Computed values

Measurements on TlSe (I4/mcm) find a smallest direct gap of 0.99 eV (in the basal plane, polarised optical measurement). HSE predicts that tetragonal TlSe in I4/mcm has a computed E_g (direct) of 1.28 eV.
HSE gives diaspore (aluminum oxide hydroxide) a computed E_g (direct) of 7.67 eV.
r2SCAN0 predicts that caesium silver bismuth chloride double perovskite in Fm-3m, #225 (on the r2SCAN+rVV10 structure) has a computed E_g (direct) of 4.81 eV.
PBE0 gives monoclinic WO2 in P21/c a computed E_g (direct) of 1.16 eV.
mBJ gives Ga2SnGeS6 in Fdd2, #43 (on the r2SCAN+rVV10 structure) a computed E_g (direct) of 1.99 eV.
In the lab, AgCl (Fm-3m) shows a smallest direct gap of 5.1 eV (roughly, at an unstated temperature, from the absorption edge). r2SCAN+D3 gives rock salt silver(I) chloride in Fm-3m, #225 a computed E_g (direct) of 3.64 eV.
revPBE predicts that BaMn2As2 in I4/mmm has a computed E_g (direct) of 0.38 eV.
As measured, ZrSnS3 (Pnma) has a band gap of 1.16 eV (powder, optical measurement). HSEsol gives ZrSnS3 in Pnma a computed E_g (direct) of 1.45 eV.
r²SCAN predicts that tin tetrafluoride (SnF4) in I4/mmm, #139 has a computed E_g (direct) of 4.38 eV.
BLYP gives calomel (dimercury dichloride) a computed E_g (direct) of 3.14 eV.
B3LYP gives iridium(IV) selenide (IrSe2) in Pnma, #62 (on the r2SCAN structure) a computed E_g (direct) of 1.42 eV.
PBE0 gives Ba2InSbSe5 in Cmc2_1, #36 (on the r2SCAN+rVV10 structure) a computed E_g (direct) of 2.65 eV.